Q: What does PBEsol give for the beryllium zinc sulfide BeZnS2 (P-4m2) (-3.6% strain along [001], no Poisson relaxation)?
A: The average nearest-neighbor distance ⟨d_NN⟩ is 2.142 angstrom, the shortest bond length from Zn to its first coordination sphere is 2.266 angstrom and the largest Zn–ligand distance in the first coordination shell is 2.266 angstrom.

Q: What does PBE give for the sodium telluride Na2Te (Fm-3m) (biaxially strained by -2.4% in the (001) plane)?
A: The electron band mass is 0.22 m₀.

Task: estimate the PBEsol result for NiSi3P4 (I-42m) (biaxially strained by +1% in the (001) plane).
Answer: a 5.214 angstrom, unit-cell parameter c 10.25 angstrom, mass per unit volume 3.179 g cm⁻³, average nearest-neighbor distance ⟨d_NN⟩ 2.198 angstrom, shortest bond length from P to its first coordination sphere 2.149 angstrom and largest P–ligand distance in the first coordination shell 2.288 angstrom
As measured, unstrained NiSi3P4 (tetragonal famatinite type, I-42m) has a = 5.155, c = 10.345 Å (300 K, powder XRD).

Task: estimate the r²SCAN result for RuAgRh2 intermetallic (P3m1).
Answer: product of resistivity and electron mean free path, averaged over directions 6.527 10⁻¹⁶ Ω m², ρλ figure of merit for basal-plane transport 5.483 10⁻¹⁶ Ω m², ρλ figure of merit for c-axis transport 10.53 10⁻¹⁶ Ω m², ν_VRH 0.343, v_L (polycrystal) 5.198 km/s and speed of sound (shear waves, polycrystal) 2.542 km/s